Task: estimate the DFT (r2SCAN) result for RbLiZnBr₄ (I4̄).
Answer: heat of formation -1.53 eV per atom

Q: What does r2SCAN+U+rVV10 give for Cs2TiVBr6 (P-3m1)?
A: The net spin moment is 0.00 μB/atom.

Task: estimate the DFT (PBE) result for UPtGe (Pnma).
Answer: ρ_calc 14.28 g/cm³, decomposition energy (negative if stable) 6 meV per atom, atomization energy per atom 5.81 eV per atom and electronic density of states at the Fermi level N(E_F) 1.52 per eV per atom

In the lab, U3O8(OH)2 (P-1) shows a volume of 14.16 Å³/atom (diffraction).
Q: What does DFT (r2SCAN) give for U₃O₈(OH)₂ (P1̄)?
A: The volume per atom is 14.4 Å3/atom.

Task: estimate the hybrid DFT (HSE06) result for CsNaSe (P4/nmm).
Answer: calculated band-gap energy 3.11 eV

Q: What does DFT (r2SCAN) give for Zr₆Rh₂Ag (I4/mcm)?
A: The calculated band-gap energy is 0.00 eV.

Q: What does hybrid DFT (HSE06) give for lithium metasilicate (Li₂SiO₃) (P3₁)?
A: The calculated band-gap energy is 7.16 eV.

Task: estimate the DFT (PBE) result for Cs₂Na₂PdSn₄ (C2/c).
Answer: heat of formation -0.31 eV per atom

Task: estimate the r2SCAN+rVV10 result for NaZnP (P4/nmm).
Answer: calculated band-gap energy 1.22 eV

Q: What does rev-vdW-DF2 give for Hg3TeI (C2/m)?
A: The volume per atom is 34.0 Å3/atom.

Q: What does hybrid DFT (HSE06) give for quaternary Heusler VFeCoSi?
A: The calculated band-gap energy is 0.00 eV.

Q: What does DFT (r2SCAN) give for Ca2Tb3Si3 (P63/mcm) (no spin)?
A: The volume per atom is 25.6 Å3/atom.

Task: estimate the hybrid DFT (HSE06) result for NaSnN (P6₃mc).
Answer: calculated band-gap energy 1.77 eV

Task: estimate the DFT (r2SCAN) result for GdPdTl (P6̄2m).
Answer: B_0 89 GPa

Task: estimate the DFT (PBE) result for KBOS (Cmc2₁).
Answer: ρ_calc 1.90 g/cm³, decomposition energy (negative if stable) 20 meV per atom and atomization energy per atom 4.93 eV per atom

In experiments on Ba2LaBiO6 (phase not stated), the optical gap is 1.77 eV (powder, diffuse reflectance).
Q: What does r2SCANh give for Ba2LaBiO6 (R-3)?
A: The calculated band-gap energy is 3.65 eV.

Q: What does DFT (r2SCAN) give for BaNiS₂ (P4/nmm)?
A: The largest atomic magnetic moment is 1.09 μ_B, the magnetisation μ_0M is 0.00 T, the absolute value of the spin polarization at E_F is 0.0 % and the min(E_non-FM) − E_FM is -48.5 meV per magnetic atom.

Task: estimate the DFT (r2SCAN) result for Ba2Mn2Bi2O (P63/mmc).
Answer: net spin moment 0.00 μB/atom

Q: What does DFT (r2SCAN) give for TaRuGe (F4̄3m)?
A: The net spin moment is 0.00 μB/atom.

Q: What does DFT (r2SCAN) give for LiRhZnSb (F4̄3m)?
A: The B_0 is 111 GPa.

Task: estimate the DFT (r2SCAN) result for Li₃Sc₂Zr₂S₈ (P3̄m1).
Answer: net spin moment 0.00 μB/atom

Q: What does r2SCAN+rVV10 give for CsTc₃Te₃ (P6₃/m)?
A: The volume per atom is 28.4 Å3/atom.

Q: What does AFQMC on cohesion (against r2SCAN) give for PbBr2 (Fm-3m)?
A: The AFQMC correction to the cohesive energy is 0.14 eV per atom.

Q: What does hybrid DFT (HSE06) give for Sr2ZrSiO6 (Fm-3m)?
A: The calculated band-gap energy is 5.43 eV.